Calculated properties

| formula | space group | theory | bulk modulus [GPa] | experiment |
|---|---|---|---|---|
| Ba1 Cu1 O2 | P4/mmm | r2SCAN | 112 | Ba1 Cu1 O2 (Im-3m): bulk modulus = 114 GPa |
| Co1 Fe4 Si1 | P4/mmm | r2SCAN | 197 | - |
| Ba3CaPd | Cm | LDA | 15 | - |
| Rh1 W1 | Pmma | r2SCAN | 313 | - |
| Pt3 Sr2 | Cmce | r2SCAN | 90 | - |
| Cu1 K1 Te3 Zr1 | Cmcm | r2SCAN | 28 | - |
| B8 Ti1 V3 | P6/mmm | r2SCAN | 287 | - |
| Gd1 O19 Ta7 | P-6c2 | r2SCAN | 202 | - |
| Ni3TeSe | P21/m | r2SCAN+rVV10 | 95 | - |
| SrAl2As2O7 | R32 | r2SCAN | 72 | - |
| Al3 Mg9 Sr1 | C2/m | PBEsol | 42 | - |
| Bi1 In1 Ti6 | Pm-3 | r2SCAN | 108 | - |
| Pb3CrO6 | Cmc21 | PBEsol | 46 | - |
| BaInGeH | P3m1 | r2SCAN | 43 | - |
| LiCa3Si2N5 | C2/c | r2SCAN | 115 | - |
| half-Heusler MgCuSn | - | PBEsol | 73 | - |
| B7 H8 O16 Sm1 | P-1 | r2SCAN+rVV10 | 41 | - |
| LiCa2CuN2 | P42/mnm | r2SCAN | 82 | - |
| alarsite (AlAsO4) | - | r2SCAN+rVV10 | 38 | bulk modulus = 36 GPa (low-quartz type, single crystal, single-crystal X-ray diffraction in diamond-anvil cell) |
| Fe3 Ni5 | Cmmm | r2SCAN | 202 | - |
| Al3 Mg1 Ni12 | P4/mmm | r2SCAN | 187 | - |
| Li7 O16 W5 | Cm | r2SCAN | 118 | - |
| In3 O4 | Fd-3m | r2SCAN | 142 | - |
| In5 Rh6 Ta1 | Cmmm | r2SCAN | 178 | - |
| Cu1 Ga1 O3 S1 Sr2 | P4/nmm | r2SCAN+rVV10 | 108 | - |
| Co3 Fe8 | C2/m | r2SCAN | 196 | - |
| S2 Te1 Zn3 | Fdd2 | r2SCAN+rVV10 | 69 | - |
| Nb2 Te1 | C2/m | r2SCAN | 109 | - |
| Ga2 Ni3 Sr1 | P6/mmm | r2SCAN | 111 | - |
| Al2 O12 Si4 | P-1 | r2SCAN+rVV10 | 56 | - |
| calcite-type FeBO3 | R-3c | r2SCAN+rVV10 | 199 | bulk modulus = 223.5 GPa (trigonal, 298 K, adiabatic, Hill average of single-crystal stiffnesses, Brillouin scattering) |
| In3 Nb13 | Amm2 | r2SCAN | 157 | - |